Calculated properties

Neutral Ge_As (site 4 of 4) in a sheet of germanium diarsenide (48-atom cell) was studied in HISS, where its ionization energy equals 5.60 eV.
Within MS-PBEl, neutral Vac_Ti (site 3 of 4) in titanium zinc antimonide Ti8ZnSb2 (space group P-1, no. 2) (33-atom cell, from the pure elements) (remark: doubtful: it includes the strain energy of another functional's geometry) is found to have a formation energy of 1.64 eV.
Within HSE06 hybrid DFT, Ni6AuAg3In2 intermetallic (space group P3m1, no. 156) is found to have a density of states within about 0.4 eV of the Fermi level of 0.485 states/eV per atom.
The (101) surface plane of HfV2Ga4 intermetallic (space group I4/mmm, no. 139) (16.0 Å film) was studied in HSE06 hybrid DFT, where its theoretical band gap equals 0.00 eV. Experiment gives bulk HfV2Ga4 (I4/mmm) a band gap of 0 eV (a metal, no gap).
Bi_Te (site 3 of 6) in magnesium mercury telluride MgHg2Te3 (space group P3m1, no. 156) (1 in 18) was studied in HSE06 hybrid DFT (remark: doubtful), where its net spin moment of the cell equals 0.000 μB and its largest spin moment on one atom equals 0.000 μB.
Within PBEsol+DMFT, the strontium rhodium oxide SrRh2O6 (space group P-31m, no. 162) is found to have a largest lasting moment of a d shell in the paramagnet of 0.460 μB, a largest instantaneous moment of a d shell of 1.539 μB and a mass enhancement of the quasiparticles of 1.328.
Within DFT (PBEsol), TaV3Ir2Co4 intermetallic (space group Amm2, no. 38) is found to have a formation energy of -0.28 eV/atom.
Within HSE06 hybrid DFT, Ga5NP3As (space group R3m, no. 160) is found to have a theoretical band gap of 0.00 eV.
the hafnium vanadium nitride HfV3N4 (space group Pm-3m, no. 221) was studied in HSE06 hybrid DFT (remark: doubtful: it includes the strain energy of another functional's geometry), where its energy of mixing from HfN and VN in the Fm-3m structure equals 81.47 meV/atom.
Within r2SCAN meta-GGA, neutral Al_Ru in RuCuAl3 intermetallic (space group I4mm, no. 107) (25-atom cell) is found to have a density of states within about 0.4 eV of the Fermi level of 0.259 states/eV per atom.
Within r2SCAN meta-GGA, the (111) surface of La2NiGa6 (space group Fm-3m) (20.4 Å film) is found to have a density of states within about 0.2 eV of the Fermi level of 0.384 states/eV per atom.
Within DFT (PBEsol), Fe3CoPdNi (space group Pm) is found to have a theoretical band gap of 0.00 eV.
The (100) surface plane of palladium zinc silicide Pd5Zn2Si (space group Pbam, no. 55) (5.4 Å film) was studied in HSE06 hybrid DFT, where its density of states within about 0.2 eV of the Fermi level equals 0.297 states/eV per atom.
the (110) ordered Ba0.25Ca0.75Se surface (space group P4/mmm, no. 123) (6.1 Å film) was studied in HSEsol, where its theoretical band gap equals 3.03 eV.
Sc4Zn intermetallic (space group I4/mmm, no. 139) was studied in DFT (PBEsol), where its volume equals 21.6 Å³/atom.
WCrFeAl intermetallic (space group F-43m, no. 216) was studied in PET-OMat-S (machine-learned potential), where its formation energy equals -0.10 eV/atom.
Within HSE06 hybrid DFT, Mg3IrAu2 intermetallic (space group P4/mmm, no. 123) is found to have a density of states within about 0.4 eV of the Fermi level of 0.231 states/eV per atom.
La_Hf in CdI2-type hafnium ditelluride (1 in 9) was studied in r²SCAN+D3(BJ), where its lattice constant a equals 4.043 Å, its lattice constant c equals 6.709 Å, its mean distance from the doped site to its 6 nearest neighbours equals 3.113 Å and its change in volume per atom equals 3.297 %.
ordered Sn0.25Si0.25Ge0.5 (space group P-4m2, no. 115) was studied in HSE06 hybrid DFT, where its theoretical widest gap near the Fermi level equals 0.581 eV and its theoretical gap between filled and empty levels equals 0.581 eV.
Within HSE06 hybrid DFT, the (10-10) surface plane of lanthanum silver aluminum germanide La3AgAl3Ge2 (space group P-62m, no. 189) (6.3 Å film) is found to have a work function of 2.58 eV.
The (11-20) surface plane of SrPdNiZn intermetallic (space group R3m, no. 160) (8.5 Å film) was studied in r2SCAN meta-GGA, where its surface energy equals 1.09 J/m2.
Within DFT (PBEsol), O_F (site 1 of 2) in Li5HF4 (space group R-3m, no. 166) (1 in 16) is found to have a net spin moment of the cell of 1 μB and a largest spin moment on one atom of 0.277 μB.
the (010) Al2BAs3 surface (space group Imm2, no. 44) (5.7 Å film) was studied in WC (remark: doubtful: the gap is so narrow that the bands may be crossed or inverted), where its theoretical band gap equals 0.03 eV.
Within PET-OMat-S (machine-learned potential), PtNiAl3 intermetallic (space group P3m1, no. 156) is found to have a formation energy of -0.79 eV/atom.